Compound  Space group  Case  Theory  Remark  Result  experiment
NbWS3Se  P1  Br substituting for Se (next to 2 Nb and 1 W), 1 in 4  rev-vdW-DF2  -  density of states within about 0.4 eV of the Fermi level 0.401 states/eV per atom  -
Ge₄SSe₃  Pmc2₁  -  DFT-LDA  -  electron effective mass 0.19 electron masses  -
fluorite CaF₂(111) surface  -  12.5 Å film  DFT (PBEsol)  -  mean distance to the nearest neighbour 2.341 Å; distance between the film's outermost nuclei 10.99 Å; shortest distance between two atoms 2.335 Å  -
Al₃GaN₄(010) surface  Cm  7.9 Å film  HSE06@PBE  -  ionization energy 6.57 eV  -
cubic Laves phase Pd₂Sr  Fd3̄m  Nᵢ[0], 24-atom cell, Pd-rich  DFT (PBE)  -  formation energy 1.52 eV  -
GaIn₅Se₆  Cm  -  PBE+D3  -  hole mass (harmonic mean over directions) 0.114 m_e  -
PtSe₂  -  Bi(Pt) in a sheet, 14.3% Bi  DFT (PBEsol)  -  work function 5.04 eV  -
TaNbC2  C2/m  (010) surface, 7.9 Å film  r2SCAN meta-GGA  doubtful: it includes the strain energy of another functional's geometry  surface energy 3.43 J/m²  -
wurtzite BP  -  -  DFT-LDA  -  theoretical widest gap near the Fermi level 0.891 eV; theoretical gap between filled and empty levels 0.891 eV  BP (sphalerite): band gap 2.1 eV (298 K, approximate)
MnCoLuSi₂  I4̄m2  -  r2SCAN+rVV10  -  density of states within about 0.2 eV of the Fermi level 0.512 states/eV per atom; spin polarisation near the Fermi level 52.74 %; largest spin moment on one atom 2.800 μB  -
Pb₅SnS₄Se₂  P2/m  V(Se)[0] (site 1 of 2), 24-atom cell  HSE06 hybrid DFT  -  theoretical gap between filled and empty levels 0.000 eV  -
GaAs  -  Liᵢ[0], 32-atom cell, Ga-rich  DFT-LDA  doubtful: it includes the strain energy of another functional's geometry  formation energy -0.11 eV  -
Nb₂LiNaBr₁₂  Pc  -  PBE+D3(BJ)  -  volume 28.7 Å³ per atom  -
scrutinyite (PbO₂)  -  V(Pb)[0], 24-atom cell  DFT (PBEsol)  -  mean outward shift of the defect site's first shell of neighbours 0.089 Å; largest shift of a host atom 0.407 Å  -
ScLaH₄(112̄0) surface  R3̄m  3.7 Å film  DFT (PBE)  -  surface energy 0.75 J/m²  -
Cd₄S₃Te  R3̄m  Ga(Cd) (next to 6 S), 1 in 16  DFT (PBEsol)  -  density of states within about 0.4 eV of the Fermi level 0.152 states/eV per atom  -
GaAlSc₄N₆  C2/m  -  r2SCAN meta-GGA  -  theoretical band gap 1.10 eV  -
monoclinic Ag₂CO₃  -  -  HSE06@PBE  -  theoretical band gap 1.80 eV  optical gap 2.36 eV (from a Tauc plot for an indirect gap, at an unstated temperature, by diffuse reflectance, on a powder)
NiIrSi₂  Pmm2  -  SevenNet-0 (machine-learned potential)  -  shear modulus (Hill average) 56.95 GPa; Young's modulus (Hill average) 157.8 GPa; Poisson's ratio (Hill average) 0.385; longitudinal speed of sound in a polycrystal 5.538 km/s; transverse speed of sound in a polycrystal 2.391 km/s; elastic Debye temperature 343.8 K  -
SnPbSe₂(112̄0) surface  R3̄m  8.5 Å film  DFT (PBEsol)  -  surface energy 0.33 J/m²  -
AlTi₄Si₃  Pm  Ga(Si) (site 2 of 3), 16.7% Ga  DFT-LDA  -  density of states within about 0.4 eV of the Fermi level 0.571 states/eV per atom  -
Nb₄Ta₄C₅P₃  Cm  -  rev-vdW-DF2  doubtful: it includes the strain energy of another functional's geometry  formation energy -0.33 eV per atom  -
SnCuAg₂(100) surface  Pmn2₁  4.6 Å film  PET-MAD-S 1.6 (machine-learned potential)  -  surface energy 0.76 J/m²  -
NaTaO3  Cmcm  (100) surface, 14.4 Å film  DFT (PBEsol)  -  theoretical band gap 3.74 eV  bulk NaTaO3 (perovskite, Pnma): band gap 4.0 eV (powder, solid-state synthesis at 850 °C)
HfSeTe  P3m1  sheet, 5 layers  PBE+D3(BJ)  -  mean distance to the nearest neighbour 2.734 Å; height between the outermost atoms 28.91 Å; mean spacing of the layers 6.382 Å  -
AlY₂Sc₃N₆  C2  -  DFT (PBEsol)  doubtful: it includes the strain energy of another functional's geometry  formation energy -1.77 eV per atom  -
W₂VSi₆(001) surface  Fmmm  6.8 Å film  WC  -  density of states within about 0.2 eV of the Fermi level 0.734 states/eV per atom  -
Cs2BrI  P4/mmm  (110) surface, 15.5 Å film  DFT (PBE)  doubtful: it includes the strain energy of another functional's geometry  surface energy 0.12 J/m²  -
TlAs  F4̄3m  -  DFT (PBEsol)  doubtful: it includes the strain energy of another functional's geometry  formation energy 0.14 eV per atom  -
PdCo(101̄0) surface  R3̄m  4.6 Å film  DFT (PBE)  -  mean distance to the nearest neighbour 2.455 Å; distance between the film's outermost nuclei 3.523 Å; shortest distance between two atoms 2.360 Å  -
ZnMg₂Si₃N₆(010) surface  Cm  9.2 Å film  HSE06@PBE  -  theoretical smallest direct gap 2.688 eV  -
MnS₂(001) surface  Pa3̄  8.2 Å film  DFT (PBEsol)  doubtful  density of states within about 0.2 eV of the Fermi level 0.461 states/eV per atom; spin polarisation near the Fermi level -3.06 %; largest spin moment on one atom 2.686 μB  -